{"formula": "AlOs4SiTaTi", "sg": "No. 123", "xc": "HSE", "calculated min. direct gap [eV]": 0.41, "theoretical density [g/cm³]": 15.42, "formation energy ΔEcp relative to the most competing phases [meV/atom]": 24}
{"formula": "CoGa8Ni(110) slab", "sg": "No. 123", "case": "no spin", "xc": "r²SCAN", "γ_surf [J/m²]": 0.89}
{"formula": "NiTe2O5", "sg": "Pnma", "xc": "r²SCAN+U", "shear elastic modulus [GPa]": 27, "elastic modulus [GPa]": 70}
{"formula": "InPSZn(11-20) slab", "sg": "No. 160", "xc": "r²SCAN", "valence band maximum below the vacuum level [eV]": 5.63}
{"formula": "BeGeN2", "sg": "No. 26", "xc": "HSE", "formation enthalpy [eV/atom]": -0.69}
{"formula": "xenon difluoride", "sg": "No. 139", "xc": "HSE", "calculated electronic band gap [eV]": 4.25}
{"formula": "pentatitanium trisilicide", "sg": "No. 140", "experiment": "Ti5Si3 (P63/mcm): volume 15.57 Å³/atom (diffraction)", "xc": "r²SCAN", "mean atomic volume [Å³/atom]": 15.4}
{"formula": "InN3Y4(10-12) slab", "sg": "No. 194", "xc": "r²SCAN", "γ_surf [J/m²]": 1.41}
{"formula": "Al2Cs2OSe3", "sg": "No. 2", "case": "temperature: 300", "xc": "r²SCAN", "lattice contribution to the c-axis thermal conductivity at 300 K from Boltzmann transport theory at the r2SCAN level [W/(m·K)]": 0.82}
{"formula": "ordered Ge0.25Si0.75", "sg": "No. 33", "xc": "r²SCAN", "shear elastic modulus [GPa]": 66, "elastic modulus [GPa]": 159}
{"formula": "LaLu2N11Si6(101) slab", "sg": "No. 100", "xc": "r²SCAN", "remark": "perhaps lowered by a distortion", "γ_surf [J/m²]": 2.08}
{"formula": "TmCuMgS3", "sg": "R3m", "case": "temperature: 300", "xc": "r²SCAN+rVV10", "lattice contribution to the c-axis thermal conductivity at 300 K from Boltzmann transport theory at the r2SCAN level [W/(m·K)]": 3.48}